First-principles data

| Compound | Symmetry | Case | Functional | Remark | Result | experiment |
|---|---|---|---|---|---|---|
| In2O6TiZn | R3 | under uniaxial strain of -4.5% in the [0001] direction | r2SCAN meta-GGA | - | energy relative to the unstrained cell 11.93 meV/atom; uniaxial stress, positive in tension -7.457 GPa | - |
| Br2CaZn | R-3m | in the CaHgBr2 lattice | evGW0@r²SCAN | - | computed smallest direct gap 5.543 eV | - |
| PdPtSn6Sr2 | Amm2 | - | LAK | doubtful: it includes the strain energy of another functional's geometry | energy of formation -0.46 eV/atom | - |
| SiGe | Fmmm | -0.5% biaxial strain in the (001) plane | HSE06 hybrid DFT | - | computed band gap 0.47 eV | Si0.5Ge0.5 (alloy, amorphous): optical gap 1.43 eV (film, hydrogenated a-Si,Ge:H, about 50 at.% Ge, magnetron sputtered, Tauc plot) |
| KS2Y | R3m | - | r2SCAN meta-GGA | - | computed band gap 2.87 eV | KS2Y (R-3m): band gap 4.01 eV (doped, band edge in photoluminescence excitation) |
| Sc3GaN4 | Pmmm | - | HSE06 hybrid DFT | - | computed band gap 1.59 eV | - |
| CuPS2Tl2 | I-4m2 | - | DFT (PBEsol) | - | bulk modulus 62 GPa | - |
| Cs2HgSe2 | I4/mmm | - | PET-OMat-S (machine-learned potential) | - | mean lattice thermal conductivity at 300 K 0.495 W/(m K); lattice thermal conductivity across the c axis at 300 K 0.524 W/(m K); lattice thermal conductivity along the c axis at 300 K 0.437 W/(m K); mean lattice thermal conductivity at 300 K with a single isotope of each element 0.494 W/(m K) | - |
| Zr2PdPt3Al2 | P3m1 | - | MACE-MPA-0 (machine-learned potential) | without LO-TO splitting | top optical phonon 315 cm-1 | - |
| B3 aluminium antimonide | - | under uniaxial strain of +2% in the [110] direction | HSE06 hybrid DFT | without LO-TO splitting | top optical phonon 320 cm-1 | unstrained AlSb (F-43m): highest zone-centre phonon 319 cm⁻¹ (infrared reststrahlen reflectivity) |
| rocksalt indium(III) nitride | - | under uniaxial strain of +0.5% in the [111] direction | DFT-LDA | - | lowest optical phonon at the zone centre (negative if imaginary) 286.8 cm⁻¹ | - |
| rhombohedral lanthanum orthoferrite | R-3c | uniaxially strained by -3% along [0001], zero transverse strain | DFT (PBEsol) | - | density of states within about 0.2 eV of the Fermi level 0.562 states/eV per atom; spin polarisation near the Fermi level -60.38 %; largest spin moment on one atom 2.317 μB | unstrained LaFeO3 (orthorhombic perovskite, Pnma): ordered moment 4.6 μB (for Fe) |
| Al3As5BGa | R3m | - | GFN1-xTB (tight binding) | - | volume 20.4 Å³/atom | - |
| K3RbAg2Bi2 | Pm | - | r2SCAN meta-GGA | - | hole mass (harmonic mean over directions) 1.622 m_e | - |
| NbWMo2 | F-43m | - | r2SCAN meta-GGA | - | density of states within about 0.2 eV of the Fermi level 0.455 states/eV per atom; mean Fermi velocity 7.620 10⁵ m/s; Drude plasma energy (mean over directions) 7.458 eV; resistivity times mean free path, ρλ (mean over directions) 7.609 10⁻¹⁶ Ω m² | - |
| Pb2O3 | P21/c | at 4 GPa | SevenNet-0 (machine-learned potential) | - | volume 15.4 Å³/atom | Pb2O3 (P21/c) at ambient pressure: volume 15.28 Å³/atom (diffraction) |